r2SCAN0 gives K2Sn2S5 (C2/c) a calculated VBM–CBM gap of 3.40 eV. Experimentally, it has a band gap of 2.36 eV (monoclinic).
vdW-DF3-opt2 gives fcc Cu a cell parameter a of 3.602 angstrom. As measured, it has a = 3.61 Å (cubic).
HSEsol gives gillespite I (BaFeSi4O10) a spin magnetic moment of Fe of 3.44 Bohr magnetons.
rev-vdW-DF2 predicts that beta-RuP4 (P-1) has an enthalpy of formation of -0.47 eV atom⁻¹.
SCAN predicts that FeB-type LaSi has a magnetization M of 0.17 μ_B/atom.
PBE predicts that Cs2AgF4 (Cmce) has an enthalpy of formation of -2.10 eV atom⁻¹.
BLYP predicts that orthoferrite SmFeO3 (Pnma) has a volume of 12.3 Å³/atom. As measured, it has a volume of 11.63 Å³/atom (diffraction).
OFR2 gives Ni3Sn4 (C2/m) a cell parameter a of 12.094 angstrom, a cell length b of 4.040 angstrom, a length of lattice vector c of 5.191 angstrom and a unit-cell angle β of 105.15 deg. Experiment gives Ni3Sn4 (C2/m) a = 12.214, b = 4.06, c = 5.219 Å (diffraction, on the paper's own axes).
r2SCANh gives rock-salt NaCl (Fm-3m) a Debye temperature of 328 K. As measured, it has a Debye temperature of 300 K (calorimetric).
RPA predicts that Heusler Pd2TiSn (Fm-3m) (on the r2SCAN structure) has an energy required to separate the solid into free neutral atoms of 4.45 eV atom⁻¹.
LAK predicts that Er (P63/mmc) has a second-order elastic constant C33 of 104 GPa, a second-order elastic constant C44 of 31.6 GPa and a second-order elastic constant C66 of 29.1 GPa. Experimentally, it has a C33 of 84.7 GPa (hexagonal, single crystal, 298 K) and a C44 of 27.4 GPa (single crystal).
HSE06+D3 predicts that LiGdF4 (I41/a) has a calculated VBM–CBM gap of 10.13 eV.